{"compound": "MnV11", "space_group": "Immm, orthorhombic", "method": "optPBE-vdW", "mean atomic volume [Å3/atom]": 13.2}
{"compound": "GaNiPdRh", "space_group": "F-43m, cubic", "system": "+1% equibiaxial strain in (001)", "method": "DFT (PBEsol)", "mean atomic volume [Å3/atom]": 13.1}
{"compound": "HgGeH6", "space_group": "Fm-3m", "method": "DFT (PBEsol)", "mean atomic volume [Å3/atom]": 12.0}
{"compound": "B2FeIrSc", "space_group": "I-4m2, tetragonal", "method": "DFT (r2SCAN)", "mean atomic volume [Å3/atom]": 11.5}
{"compound": "Cu9MnNb2", "space_group": "P4/mmm, tetragonal", "method": "PET-OMat-S (machine-learned potential)", "remark": "not the ground state", "mean atomic volume [Å3/atom]": 13.5}
{"compound": "Cd2Hg2S7SeZn4", "space_group": "Pm, monoclinic", "method": "Stillinger-Weber (force field)", "mean atomic volume [Å3/atom]": 22.7}
{"compound": "AlLuPd", "space_group": "Pnma, orthorhombic", "method": "DFT (r2SCAN)", "mean atomic volume [Å3/atom]": 18.9}
{"compound": "AsLiSSe", "space_group": "Cm, monoclinic", "system": "-0.5% equibiaxial strain in (100)", "method": "hybrid DFT (HSE06)", "mean atomic volume [Å3/atom]": 20.2}
{"compound": "Tl2SbBi", "space_group": "P-4m2", "method": "DFT (LDA)", "mean atomic volume [Å3/atom]": 36.7}
{"compound": "Ir6ZnAl5", "space_group": "Cmmm", "method": "PET-MAD-S 1.6 (machine-learned potential)", "mean atomic volume [Å3/atom]": 13.4}
{"compound": "Al2Ru3Si", "space_group": "Cmmm, orthorhombic", "system": "+1.5% equibiaxial strain in (100)", "method": "SCAN+rVV10", "mean atomic volume [Å3/atom]": 12.9}
{"compound": "Al5IrTi2", "space_group": "C2/m, monoclinic", "method": "DFT (LDA)", "mean atomic volume [Å3/atom]": 14.9}
{"compound": "Ge7Y3", "space_group": "Cmmm, orthorhombic", "system": "+1.2% equibiaxial strain in (001)", "method": "DFT (r2SCAN)", "mean atomic volume [Å3/atom]": 20.9}
{"compound": "LiNaS2Zn", "space_group": "P3m1, trigonal", "method": "hybrid DFT (HSE06)", "mean atomic volume [Å3/atom]": 18.4}
{"compound": "AuIn2", "space_group": "Pnma, orthorhombic", "system": "-3% equibiaxial strain in (001)", "expt.": "unstrained AuIn2 (Fm-3m): volume = 22.91 Å³/atom (diffraction)", "method": "DFT (r2SCAN)", "mean atomic volume [Å3/atom]": 22.2}
{"compound": "AlLaO", "space_group": "P4/nmm, tetragonal", "method": "DFT (r2SCAN)", "mean atomic volume [Å3/atom]": 22.6}
{"compound": "C3La2Mo2", "space_group": "C2/m, monoclinic", "method": "DFT (r2SCAN)", "mean atomic volume [Å3/atom]": 16.5}
{"compound": "Mn2Mo3Ni3Pt2", "space_group": "P4/mmm, tetragonal", "system": "-1% equibiaxial strain in (110)", "method": "MACE-MPA-0 (machine-learned potential)", "mean atomic volume [Å3/atom]": 13.7}
{"compound": "BiFSrZn", "space_group": "P4/nmm, tetragonal", "method": "Hartree-Fock", "mean atomic volume [Å3/atom]": 25.2}
{"compound": "CS14", "space_group": "R-3m", "system": "at 1 GPa", "expt.": "CS14 (R-3m) at ambient pressure: volume = 25.30 Å³/atom (diffraction)", "method": "r²SCAN+D3(BJ)", "mean atomic volume [Å3/atom]": 23.8}
{"compound": "Hg4Mg3Se2Te5", "space_group": "R3m, rhombohedral", "system": "+0.8% axial strain in the [0001] direction", "method": "hybrid DFT (HSE06)", "mean atomic volume [Å3/atom]": 32.6}
{"compound": "CoAu2Cu3Sn6", "space_group": "P3m1", "method": "DFT (r2SCAN)", "mean atomic volume [Å3/atom]": 19.5}
{"compound": "BaO9Sr2Ti3", "space_group": "P-3m1, trigonal", "system": "+0.8% equibiaxial strain in (0001)", "method": "DFT (PBEsol)", "mean atomic volume [Å3/atom]": 12.2}
{"compound": "AsBiIn2", "space_group": "P-4m2, tetragonal", "method": "PBEsol+D3", "mean atomic volume [Å3/atom]": 31.9}